- PtNiGe2 (Pmc21), (010) surface, 18.2 Å film: r²SCAN+rVV10 DOS within ~0.2 eV of E_F 0.452 states/eV per atom
- S1 Se1 W1, neutral S vacancy defect in a sheet, 36-atom simulation cell, with respect to the elemental phases: PBEsol energy of formation 3.28 eV
- Ge2 H1 Sn2, 2D form: rVV10 work function φ 4.61 eV
- tetragonal Ba2 Hf1 O6 Zr1 (P4/mmm), neutral Ba vacancy defect, 30-atom simulation cell, with respect to the elemental phases: PBEsol energy of formation 8.82 eV
- trigonal ordered In₀.₂₅Ga₀.₇₅S (P3m1): r²SCAN+rVV10 calculated largest spacing between adjacent energy levels near the Fermi level 1.662 eV, calculated E_LUMO − E_HOMO 1.662 eV
- half-Heusler ErNiSb (F-43m): PBEsol volume 20.4 Å^3/atom; vs experimental value: volume 20.55 Å³/atom (diffraction)
- monoclinic Al2 Ga1 In1 Se6 (Cm), 2D form, 2-layer-thick film: LDA (remark: doubtful) E_vac − E_CBM 5.58 eV
- ordered Cd₀.₅Zn₀.₅Te, film, in (11-20) orientation,, around 9 Å thick, {110} surface in the parent cubic setting: GLLB-SC calculated lowest direct band-gap energy E_dir 2.724 eV
- tetragonal N2 Nb1 Ti1(001) surface (I4₁/amd), 6.4-Å-thick slab: PBEsol (remark: doubtful) work function φ 2.89 eV
- orthorhombic Co1 Fe2 (Fmmm): r2SCAN magnetic moment per atom 2.40 Bohr magnetons per atom
- orthorhombic Ge1 Mo1 Si3 W1(010) surface (Amm2), 4.6-Å-thick slab: PBEsol DOS within ~0.2 eV of E_F 0.704 states/eV per atom
- Cr1 Na1 Se2, film, in (11-20) orientation,, thickness t ≈ 8 Å (ordered-cell indices), Ag substitution at the outermost Na sites: HSE06 E_vac − E_CBM 4.81 eV